Formula & Symmetry & Case & experiment & Method & Remark & Result \\
\hline
InGa$_{2}$Sb$_{3}$ & No. 186 & - & - & HSE06+D3(BJ) & doubtful: the step to a band edge, which was taken from another method's bands, may not hold here & theoretical bandgap 0.00 eV \\
ScMnSi & No. 189 & spins alternating (0001) planes & - & PBEsol & - & D(E) averaged from about 0.4 eV below to about 0.4 eV above E$_{F}$ 0.789 states/eV per atom; maximum local spin moment 1.988 μ_B; total energy relative to the ferromagnetically initialized calculation 93.22 meV per Mn atom \\
SrCa$_{2}$MgGe$_{2}$ & No. 31 & on the lattice of SrCa2MgPb2 & - & PBE & - & mean nearest-neighbour distance 3.011 angstrom; average first-shell bond length around the Ge site 3.315 angstrom \\
Au$_{2}$GeCO & No. 38 & - & - & PBEsol & doubtful & unit-cell parameter a 10.96 angstrom; b lattice parameter 2.576 angstrom; c-axis lattice parameter 10.11 angstrom \\
magnetite (Fe3O4) & Fd-3m & -1.6% biaxial strain in the (001) plane & unstrained Fe3O4 (Fd-3m): volume 10.56 Å³/atom (diffraction) & SevenNet-0 (machine-learned potential) & - & atomic volume 11.0 Å3/atom \\
Fe3Co & R-3m & +0.5% uniaxial strain along [11-20] & - & EAM (force field) & - & atomic volume 11.6 Å3/atom \\
PbGe$_{2}$WO$_{8}$ & No. 35 & - & - & PBEsol & - & density 7.996 g/cc; mean nearest-neighbour distance 1.945 angstrom; unit-cell parameter a 6.438 angstrom; b lattice parameter 6.730 angstrom; c-axis lattice parameter 6.369 angstrom; mean bond length between the Pb site and its 6 nearest neighbours 2.254 angstrom \\
FeCoB$_{2}$ & No. 11 & - & - & r2SCAN & doubtful: it includes the strain energy of another functional's geometry & heat of formation -0.25 eV/atom \\
Cs$_{3}$Cl$_{2}$Br & No. 187 & - & - & PBE & - & electron effective mass 0.42 m₀ \\
TiSeTe & No. 164 & +2% biaxial strain in the (0001) plane & - & LDA & - & D(E) averaged from about 0.2 eV below to about 0.2 eV above E$_{F}$ 0.537 states/eV per atom; strain energy E$_{s}$ 4.338 meV per atom; mean biaxial stress (tension positive) 1.690 GPa \\
Ag$_{2}$Bi$_{3}$ & No. 164 & - & - & PBE+D3(BJ) & - & frequency of the lowest Γ-point optical mode (negative values denote imaginary frequencies) 46.32 1/cm \\
Ni$_{2}$Cu$_{5}$ & No. 12 & -3% biaxial strain in the (001) plane, other dimensions held & - & PBE & - & mean nearest-neighbour distance 2.465 angstrom; shortest Ni–X distance (X in the first shell) 2.459 angstrom; distance from Ni to its farthest first-shell neighbor 2.547 angstrom \\
ordered Ge$_{2.5}$Si$_{0.5}$C & No. 160 & -2% biaxial strain in the (0001) plane & - & PBEsol & - & unit-cell parameter a 3.509 angstrom; c-axis lattice parameter 36.30 angstrom; density 5.346 g/cc; mean nearest-neighbour distance 2.112 angstrom; shortest C–X distance (X in the first shell) 1.981 angstrom; distance from C to its farthest first-shell neighbor 2.113 angstrom \\
SrPbTi$_{2}$O$_{6}$ & No. 123 & - & - & LDA & - & electron effective mass 0.61 m₀ \\
ordered AlP$_{0.75}$As$_{0.25}$ & No. 38 & +2.4% uniaxial strain along [010], other dimensions held & - & r2SCAN & - & mean nearest-neighbour distance 2.399 angstrom; shortest P–X distance (X in the first shell) 2.391 angstrom; distance from P to its farthest first-shell neighbor 2.423 angstrom \\
Cu$_{2}$PbO$_{2}$ & No. 15 & +2.25% shear strain between [001] and [010] & - & r2SCAN & - & mean nearest-neighbour distance 1.935 angstrom; shortest Pb–X distance (X in the first shell) 2.275 angstrom; distance from Pb to its farthest first-shell neighbor 2.497 angstrom \\